## antifluorite K2O [Fm-3m], +1.6% uniaxial strain along [111]
DFT-LDA results
lowest q = 0 optical phonon frequency ν_opt (minus sign if imaginary): 161.8 cm^-1
orientationally averaged electronic relative permittivity ε_r,∞: 3.222
polarization-averaged long-wavelength refractive index: 1.795
extraordinary minus ordinary refractive index: -0.006

## LiCo2VO6 [C2/m, No. 12]
PBE+U results
enthalpy of formation: -1.8 eV per atom

## rock-salt CuCl
PBE+D3(BJ) results
energy difference ΔE with respect to the wurtzite phase: 119.3 meV per atom

## Na7LiB4O10 [P1, No. 1], (001) biaxial strain, ε_∥ = +2%, ε_⊥ = 0
DFT (PBE) results
electron effective mass m*: 0.54 mₑ

## GeBiSbTe4, 2D form
PET-OMAD-S (machine-learned potential) results
enthalpy of formation: -0.1 eV per atom

## MnFeCo6 [P4/mmm, No. 123]
PET-OMat-S (machine-learned potential) results
lowest q = 0 optical phonon frequency ν_opt (minus sign if imaginary): 148.8 cm^-1

## CoB [Pnma, No. 62], uniaxial strain ∥ [010]: +2.4%
PET-OMat-S (machine-learned potential) results
average volume per atom: 8 Å3/atom
experiment: unstrained CoB (Pnma): volume 7.86 Å³/atom (diffraction)

## CsCuCl3 [P6_3/mmc, No. 194]
DFT (PBEsol) results
average volume per atom: 25 Å3/atom
experiment: CsCuCl3 (P6122): volume 26.94 Å³/atom (diffraction)

## SrCd2CO [P3m1, No. 156]
DFT (PBE) results
D(E) averaged from about 0.2 eV below to about 0.2 eV above E_F: 0.188 states/eV per atom

## PbTi2GeO6 [P4mm]
rev-vdW-DF2 results
average volume per atom: 13 Å3/atom

## WAlN2 [P6_3/mmc, No. 194]
DFT (PBE) results
D(E) averaged from about 0.2 eV below to about 0.2 eV above E_F: 0.314 states/eV per atom

## NbCrN2 [P-6m2]
PET-OMat-S (machine-learned potential) results
lowest q = 0 optical phonon frequency ν_opt (minus sign if imaginary): 204.2 cm^-1

## Ni6AuCu2Sn3 [Immm, No. 71], -2% equibiaxial strain in (100)
r2SCAN meta-GGA results
D(E) averaged from about 0.4 eV below to about 0.4 eV above E_F: 0.506 states/eV per atom

## 6H-SiC
PET-OMAD-S (machine-learned potential) results
average volume per atom: 10 Å3/atom
experiment: volume 10.36 Å³/atom (6-layer polytype, diffraction)

## SrTaNb2O6 [Amm2, No. 38]
BLYP results
D(E) averaged from about 0.2 eV below to about 0.2 eV above E_F: 0.317 states/eV per atom

## Bi6TeSe5 [P3m1, No. 156]
SevenNet-l3i5 (machine-learned potential) results
remark: doubtful: it includes the strain energy of another functional's geometry
enthalpy of formation: -0.3 eV per atom